crystal, symmetry, method, result, measured
anti-Ruddlesden-Popper Sr4Sb2O, -, MACE-MPA-0+D3(BJ) (machine-learned potential), elastic constant C44 22.85 GPa; Poisson's ratio (Hill average) 0.232; longitudinal speed of sound in a polycrystal 4.132 km/s; transverse speed of sound in a polycrystal 2.440 km/s; elastic Debye temperature 259.6 K, -
MgCdSn2O6, R3, MACE-MPA-0 (machine-learned potential), elastic constant C44 42.41 GPa; Poisson's ratio (Hill average) 0.316; longitudinal speed of sound in a polycrystal 5.794 km/s; transverse speed of sound in a polycrystal 3.009 km/s; elastic Debye temperature 431.8 K, -
CdNiSeTe, R3m, PET-OMat-S (machine-learned potential), elastic constant C44 7.79 GPa; Poisson's ratio (Hill average) 0.426; longitudinal speed of sound in a polycrystal 3.178 km/s; transverse speed of sound in a polycrystal 1.143 km/s; elastic Debye temperature 131.1 K, -
rock-salt ZrN, -, optB88-vdW, elastic constant C44 115.7 GPa; Poisson's ratio (Hill average) 0.255; longitudinal speed of sound in a polycrystal 7.942 km/s; transverse speed of sound in a polycrystal 4.555 km/s; elastic Debye temperature 655.5 K, "C44 138 GPa (295 K, neutron scattering), Poisson's ratio 0.25, Debye temperature 515 K (calorimetric, heat capacity)"
LiFeMn2O6, R3, SevenNet-l3i5 (machine-learned potential), elastic constant C44 55.47 GPa; Poisson's ratio (Hill average) 0.284; longitudinal speed of sound in a polycrystal 6.923 km/s; transverse speed of sound in a polycrystal 3.801 km/s; elastic Debye temperature 589.1 K, -
In2ScLaO6, P-6m2, MACE-MPA-0 (machine-learned potential), elastic constant C44 27.19 GPa; Poisson's ratio (Hill average) 0.434, -
Mn3PO7, R3m, MACE-MPA-0 (machine-learned potential), elastic constant C44 14.30 GPa; Poisson's ratio (Hill average) 0.442; longitudinal speed of sound in a polycrystal 6.047 km/s; transverse speed of sound in a polycrystal 1.951 km/s; elastic Debye temperature 286.1 K, -
SiGe, R3, GFN1-xTB (tight binding), elastic constant C44 41.85 GPa; Poisson's ratio (Hill average) 0.238; Vickers hardness (empirical estimate) 6.147 GPa; longitudinal speed of sound in a polycrystal 5.460 km/s; transverse speed of sound in a polycrystal 3.203 km/s; elastic Debye temperature 382.7 K, -